compound; symmetry; system; theory; remark; result; expt.
hexagonal close-packed palladium; -; -; PET-OMat-S (machine-learned potential); -; volume 15 Å3/atom; Pd (Fm-3m): volume = 14.75 Å³/atom (diffraction)
CoNiCuAl; I-4m2; -; SevenNet-l3i5 (machine-learned potential); -; heat of formation -0.3 eV per atom; -
CdSe; P-6m2; -; r2SCAN+D3(BJ); -; "DOS within ~0.4 eV of E_F 0.243 states/eV per atom; relative energy vs. the wurtzite polymorph 292.3 meV atom⁻¹"; -
ordered Ga0.5Al0.5N; P4/mmm; (001) in-plane biaxial strain of +0.8%; DFT-PBEsol; -; ε(0) 33; -
Ti2Ir3Pt3B2; P4mm; at 3 GPa; DFT-PBE; -; change in cell volume -1.663 %; -
InGa3Se3S; P3m1; +2% biaxial strain in the (0001) plane, other dimensions held; HSE06@PBE; -; calculated direct gap E_g,dir 1.012 eV; -
Ga2LuAlO6; R3; uniaxially strained by -1% along [0001]; SevenNet-l3i5 (machine-learned potential); -; "total energy per atom referenced to zero strain 0.719 meV atom⁻¹; uniaxial stress (tension positive) -2.211 GPa"; -
ordered W0.25Mo0.75SSe; Pm; (001) in-plane biaxial strain of +1%; rev-vdW-DF2; -; calculated electronic band gap 0.6 eV; -
CdMnTe2; P4/mmm; -; DFT (LDA); not the ground state; magnetization M 1.2 μ_B/atom; -
PdCo7Si4; Pmm2; -; DFT-PBEsol; -; magnetization M 0.1 μ_B/atom; -
ordered Sc0.25Ga0.25Al0.5N; P-42m; -; rVV10; doubtful: it includes the strain energy of another functional's geometry; heat of formation -1.2 eV per atom; -
Hg3P2 (mercury(II) phosphide); Ia-3; -; MACE-MPA-0 (machine-learned potential); -; volume 25 Å3/atom; -
ZnSbAsO; P4/nmm; at 3 GPa; r2SCAN+D4; -; DOS within ~0.2 eV of E_F 0.113 states/eV per atom; -
ZrGeTe; P4/nmm; -; PBE+D3(BJ); -; elastic tensor component C44 79.73 GPa; -
Cs2PdF6; Fm-3m; uniaxially strained by -2% along [111]; DFT-r2SCAN; doubtful; orientationally averaged effective hole mass (harmonic average) 5.180 m_e; -
ordered Hg0.5Zn0.5Se0.25Te0.75; Pm; (001) in-plane biaxial strain of -1%; DFT-PBE; -; "total energy per atom referenced to zero strain 1.824 meV atom⁻¹; average of the two in-plane principal stresses (tension taken as positive) -0.791 GPa"; -
NbN (niobium nitride); P6_3/mmc; same cell size and shape as ZrN; DFT-r2SCAN; doubtful; average band velocity magnitude at E_F 4.590 10⁵ m/s; -
WSSe; -; nanosheet, strained -1.5% along both in-plane axes; GFN1-xTB (tight binding); -; "total energy per atom referenced to zero strain 5.758 meV atom⁻¹; average in-plane stress σ_2D (+ tensile, − compressive) -2.084 N/m"; -
AlBNP; R3m; -; SevenNet-l3i5+D3(BJ) (machine-learned potential); -; volume 11 Å3/atom; -
NbSe2 (niobium diselenide); -; nanosheet, uniaxial ε = +2% along the shortest lattice translation; rev-vdW-DF2; -; DOS within ~0.2 eV of E_F 0.702 states/eV per atom; -
GeScSb3Te7; P3m1; -; DFT-PBEsol; -; calculated direct gap E_g,dir 0.431 eV; -
LiW2O6; Fm-3m; -; PET-OMAD-S (machine-learned potential); -; bulk modulus B_0 230 GPa; -
TiVSi2; R-3m; -; DFT-PBEsol; -; "DOS within ~0.2 eV of E_F 0.670 states/eV per atom; average band velocity magnitude at E_F 2.796 10⁵ m/s; isotropically averaged Drude plasma energy 3.219 eV; free-carrier plasma energy in the ab plane 3.579 eV; Drude plasma energy ħω_p along the c axis 2.337 eV; directionally averaged resistivity–mean free path product 14.81 10⁻¹⁶ Ω m²"; -
ordered In0.5Ga0.5Te; P3m1; -; r2SCAN+D3(BJ); -; "ρ_calc 5.524 g/cm3; mean nearest-neighbour distance 2.682 Å; length of lattice vector a 4.190 Å; cell parameter along the c axis 26.08 Å; average of the 3 shortest interatomic distances from the Te site 2.760 Å"; -